DFT results

TlLaMo2O8 [I-4] by r2SCAN → stabilisation energy of the self-trapped hole relative to the delocalised hole 0.544 eV, hole polaron level depth (ε_pol − E_VBM) 1.34 eV
CaZnOS [P63mc], Sb on S's site by the study of a defect (r2SCAN, against HSE06's band edges, with one trapped carrier's self-interaction removed) → defect formation energy for a midgap Fermi level, minimized over the allowed atomic chemical potentials 1.79 eV
V8C7 [P4332] by PBEsol → magnetic moment per atom 0.00 Bohr magnetons per atom
Ni2SnSe3 [P-3m1], (0001) surface, no spin by LDA → surface energy 0.41 J m⁻²
ReO3-type UO₃, element: O, face: (1 1 0) by r2SCAN → surface V_O formation energy 2.18 eV
Ba₉Nb₁₀O₃₀ [P1̄, #2], (001)-oriented surface by r2SCAN (remark: on the NbO2 side of (001), next to Nb) → E_a(CH₄* dissociation, r2SCAN) 1.06 eV, activation barrier E_a for dissociative adsorption of CH₄(g) calculated with the r2SCAN functional 0.809 eV, adsorption energy ΔE_ads of CH₄ dissociated into neighboring fragments, calculated with r2SCAN 0.52 eV, TS energy for CH₄ bond scission calculated with the r2SCAN meta-GGA 0.81 eV
monoclinic Li₂ZrO₃ by DD-RSH-CAM with spin-orbit coupling → calculated band gap 7.04 eV [measured: smallest direct gap = 5.5 eV (powder, UV-vis diffuse reflectance)]
AgMgGaTe₃ [Cm, #8], (112)-oriented surface by r2SCAN → surface energy 0.31 J m⁻²
Be₁₅MoO₁₆ [Cm, #8] by r2SCAN → magnetic moment per atom 0.12 Bohr magnetons per atom
Y₅Zn₂Bi [I4/mcm, #140] by r2SCAN+rVV10 → crystal elongation from the Wulff construction 1, degree of flatness of the equilibrium particle shape 1.11, percentage area of the main crystallographic form in the equilibrium habit 17 %, area-averaged γ of the equilibrium crystal shape (ECS) 1.25 J m⁻², formation energy at a particle size of 5 nm -0.258 eV atom⁻¹, particle sphericity from the Wulff construction 0.97
L12 Fe₃Ge by r2SCAN → volume 12.3 Å³ per atom [measured: Fe3Ge (P63/mmc): volume = 12.21 Å³/atom (diffraction)]
Li₅Ca₂Zn₁₂ [R3̄m, #166] by r2SCAN+rVV10 → bulk modulus K 57 GPa